DFT results

Cu2Ag6Zn3Si2 in I-43m by r2SCAN, at 300 K with vibrations -> volume at 300 K with vibrations by r2SCAN 15.40 Å³ per atom
rhombohedral Al2C3N6 in R-3c, #167 by r2SCAN, at 300 K with vibrations -> volume at 300 K with vibrations by r2SCAN 10.75 Å³ per atom
h-MgO in P63/mmc by r2SCAN, at 300 K with vibrations -> volume at 300 K with vibrations by r2SCAN 11.16 Å³ per atom; vs measured: MgO (Fm-3m): volume = 9.34 Å³/atom (diffraction)
monoclinic Al2CdS4 in Pc, #7 by r2SCAN, at 300 K with vibrations -> volume at 300 K with vibrations by r2SCAN 22.99 Å³ per atom; vs measured: Al2CdS4 (I-4): volume = 22.82 Å³/atom (diffraction)
orthorhombic HfPtO4 in Imma, #74 by r2SCAN, at 300 K with vibrations -> volume at 300 K with vibrations by r2SCAN 11.67 Å³ per atom
B3 AlAs by r2SCAN, at 300 K with vibrations -> volume at 300 K with vibrations by r2SCAN 23.03 Å³ per atom; vs measured: volume = 22.67 Å³/atom (diffraction)
trigonal Tl4Pd2Li3 in P-3m1, #164 by r2SCAN, at 300 K with vibrations -> volume at 300 K with vibrations by r2SCAN 19.59 Å³ per atom
SeO2 in P42/mbc by r2SCAN+rVV10, at 300 K with vibrations -> volume at 300 K with vibrations by r2SCAN 14.89 Å³ per atom; vs measured: volume = 14.75 Å³/atom (286 K, diffraction)
monoclinic Zn2Cu4Sr in P21/c, #14 by r2SCAN, at 300 K with vibrations -> volume at 300 K with vibrations by r2SCAN 16.05 Å³ per atom
cubic Mg4P6N12Te in I-43m, #217 by r2SCAN, at 300 K with vibrations -> volume at 300 K with vibrations by r2SCAN 13.05 Å³ per atom
rhombohedral YAlB2O6 in R-3, #148 by r2SCAN, at 300 K with vibrations -> volume at 300 K with vibrations by r2SCAN 9.83 Å³ per atom
KSrBi in Pnma by r2SCAN, at 300 K with vibrations -> volume at 300 K with vibrations by r2SCAN 42.85 Å³ per atom